Formula	Space group	Case	Functional	Remark	Result	experiment
Zr2Nb3C2N3	#160	P = 6 GPa	PBEsol	-	V/N 11.0 A^3/atom	-
Ir11Ni	#187	+2.4% [1-100] uniaxial strain, lateral dimensions fixed	r2SCAN+SOC	-	D(E) averaged from about 0.4 eV below to about 0.4 eV above E_F 1.298 states/eV per atom	-
WCrCN	#119	P = 4 GPa	LDA	-	total magnetic moment per atom 0.38 Bohr magnetons per atom	-
CoNiAl2	P4/mmm	+2% biaxial strain in the (001) plane	LDA	-	D(E) averaged from about 0.2 eV below to about 0.2 eV above E_F 0.620 states/eV per atom; avg. Fermi velocity v_F 3.669 10⁵ m/s; spin polarisation in the vicinity of the Fermi level 7.90 %; highest spin moment of any atom 0.265 μ_B	-
W2RuFe3	#40	(010)-plane biaxial strain: -0.5%	MACE-MPA-0 (machine-learned potential)	-	elastic strain energy 0.836 meV/atom; ⟨σ_∥⟩ (tension positive) -2.112 GPa	-
TaVC2	#123	same cell size and shape as TaVN2	PBEsol	-	⟨d_NN⟩ 2.121 Å; mean bond length between the C site and its 6 nearest neighbours 2.127 Å	-
Ba3HfTi2O9	#25	(001)-plane biaxial strain: -0.8%	r2SCAN	-	V/N 13.4 A^3/atom	-
Sb3GaSe4Te2	-	2D form, under an in-plane biaxial strain of +1.5%	PBE	-	elastic strain energy 1.648 meV/atom; average in-plane stress σ_2D (+ tensile, − compressive) 0.566 N/m	-
WMoS2Se2	#187	+1% axial strain in the [1-100] direction	PBE	-	hole effective mass (harmonic mean over directions) 0.737 m₀	-
Ga3PAs2	#9	(010)-plane biaxial strain: +2.25%	PBE0@PBE	-	calculated direct band gap 1.874 eV	-
fluorite cerium dioxide	-	-	SCAN	-	V/N 13.4 A^3/atom	volume 13.20 Å³/atom (diffraction)
Sr2CaRu3O9	#123	-	SevenNet-l3i5 (machine-learned potential)	-	lowest zone-centre optic mode frequency (negative when imaginary) -82.20 cm⁻¹	-
HgZnS2	P63mc	-	PBE+D3(BJ)	-	lowest zone-centre optic mode frequency (negative when imaginary) 23.08 cm⁻¹	-
rock salt silicon carbide	#225	(001) biaxial strain, ε_∥ = +3%, ε_⊥ = 0	PET-MAD-S 1.6 (machine-learned potential)	-	elastic strain energy 24.86 meV/atom; ⟨σ_∥⟩ (tension positive) 14.98 GPa	-
Li2HfWO6	#5	-0.8% axial strain in the [001] direction	PBE	-	elastic strain energy 0.385 meV/atom; uniaxial tensile stress (negative in compression) -0.837 GPa	-
SnBiSbTe4	-	2D form	HSEsol	doubtful	EA 4.45 eV	-
Al2CoCu	#123	+1.6% axial strain in the [110] direction	PBEsol	-	D(E) averaged from about 0.2 eV below to about 0.2 eV above E_F 0.515 states/eV per atom; avg. Fermi velocity v_F 4.291 10⁵ m/s; elastic strain energy 1.843 meV/atom; uniaxial tensile stress (negative in compression) 2.987 GPa	-
SrPbSn2O6	#123	-	PBEsol	doubtful	hole effective mass (harmonic mean over directions) 1.332 m₀	-
Mg3SSeTe	#156	-	rev-vdW-DF2	-	hole effective mass (harmonic mean over directions) 0.467 m₀	-
LaPbAlTiO6	P42/mmc	-	SCAN	-	hole effective mass (harmonic mean over directions) 0.902 m₀	-
ZrCo2	#227	-	PBEsol	-	crystallographic density D_x 8.836 g/cm^3; ⟨d_NN⟩ 2.542 Å; cell parameter a 6.799 Å; mean bond length between the Co site and its 6 nearest neighbours 2.404 Å	density 8.46 g/cm³, a = 6.901 Å (MgCu2 (C15) type)
gamma-CuBr	F-43m	+1.6% uniaxial strain along [110]	PET-MAD-S 1.6 (machine-learned potential)	-	elastic strain energy 0.560 meV/atom; uniaxial tensile stress (negative in compression) 0.513 GPa	-
Al2SeS	#31	-	HSE06@PBE	-	calculated direct band gap 2.479 eV	-
ZrVMoSi6	#3	-	PBE	-	V/N 14.3 A^3/atom	-